1. CrMnAs2, (010) film, approximately 12 Å thick, indexed in the ordered unit cell, with V on the outermost Cr sites: revPBE work function Φ 2.98 eV
2. Fe3Co2, (0001) film, ≈8-Å-thick layer, film plane {111} in the underlying cubic frame, outermost Co exchanged for Pd: r²SCAN work function Φ 4.40 eV
3. RuAs4(010) surface (P2_1/c, monoclinic), 5.1 Å thin film: r²SCAN+rVV10 work function Φ 4.69 eV
4. VAg3(111) surface (Pm-3m, cubic), 7.2 Å thin film: PBE work function Φ 4.29 eV
5. MoP(11-20) surface (P-6m2, hexagonal), 8.0 Å thin film: PBEsol work function Φ 4.58 eV
6. AlCu(110) surface (P4/mmm, tetragonal), 11.8 Å thin film: PBEsol work function Φ 4.53 eV
7. Cu(110) surface (Fm-3m, cubic), 6.3 Å thin film: revPBE work function Φ 3.95 eV [experiment: work function = 4.48 eV (single crystal, (110) face, photoelectric yield)]
8. LiYAlSi2(100) surface (Imm2, orthorhombic), 4.0 Å thin film: PBEsol work function Φ 3.46 eV
9. hexagonal MnTe(11-20) surface, 6.3 Å thin film: LDA (remark: not the ground state) work function Φ 4.80 eV [experiment: MnTe (P63/mmc): work function = 5.14 eV (film, UPS)]
10. ordered Ga0.5Al0.5Sb(010) surface (Cm, monoclinic), 8.2 Å thin film: PBE work function Φ 4.39 eV
11. TaW2, (10-10) film, roughly 8 Å in thickness, corresponding to a {211} face of the cubic parent: r²SCAN work function Φ 4.29 eV
12. Hf4N3(100) surface (I4/mmm, tetragonal), 6.7 Å thin film: PBEsol work function Φ 2.82 eV
13. CuAl2-type AgIn2(101) surface, 11.2 Å thin film: PBE work function Φ 3.97 eV
14. AgAuSSe(11-20) surface (R3m, rhombohedral), 4.0 Å thin film: PBEsol work function Φ 5.75 eV
15. ZrSiC2 (P3m1), (11-20) surface, 8.3 Å film: LDA work function Φ 4.23 eV
16. TaAs, (100) film, thickness of about 9 Å, with substitution of the outermost As by Ge: RPBE work function Φ 4.21 eV
17. LuH2, (111) film, thickness of about 14 Å, with substitution of the outermost H by I: r²SCAN+D3(BJ) work function Φ 3.50 eV
18. GeSb2Te4, neutral Sb vacancy (site 1 of 2) in a sheet, 28-atom cell: WC (remark: doubtful) work function Φ 4.87 eV
19. B2 NiAl (Pm-3m), (110) surface, 4.1 Å film: PBEsol work function Φ 4.85 eV [experiment: work function = 4.8 eV (single crystal, (110) face)]
20. rock salt NbC(110) surface, 6.3 Å thin film: PBE work function Φ 3.93 eV [experiment: NbC (Fm-3m): work function = 4.02 eV (298 K)]
21. ordered Hf0.5Zr0.5Se1.5Te0.5 (Pm, monoclinic), sheet, number of layers: 1: PBEsol work function Φ 4.97 eV
22. MnNiAl2 (P4/mmm), (110) surface, 5.9 Å film: PBEsol work function Φ 4.73 eV
23. Ti2AlN (P63/mmc), (11-20) surface, 7.5 Å film: PBE work function Φ 3.34 eV
24. MnZnPd2(110) surface (Pmmm, orthorhombic), 4.5 Å thin film: PBE work function Φ 4.46 eV
25. TiNbGe2Si2(100) surface (C2, monoclinic), 6.4 Å thin film: PBEsol work function Φ 4.29 eV
26. 1T-TiSe2, sheet, 4 monolayers: LDA work function Φ 5.62 eV
27. Ru3Ni(110) surface (Cmc2_1, orthorhombic), 13.5 Å thin film: PBE work function Φ 4.75 eV
28. TiPS3 (R-3, rhombohedral), sheet, number of layers: 1: PBE+D3(BJ) work function Φ 4.24 eV
29. ZrTiSi4 (F222), (110) surface, 6.4 Å film: LDA work function Φ 4.20 eV
30. C40 CrSi2 (P6222), (0001) surface, 8.4 Å film: PBEsol (remark: doubtful) work function Φ 4.28 eV [experiment: CrSi2 (P6222): work function = 3.9 eV (approximate mid-value of reported values)]
31. Y2Al3As2, (001) film, approximately 14 Å thick, indexed in the ordered unit cell, with Sb on the outermost As sites: PW91 work function Φ 3.94 eV
32. Mg2Zn, (001) film, about 10 Å thick ({0001} on the underlying hexagonal axes): LDA work function Φ 4.01 eV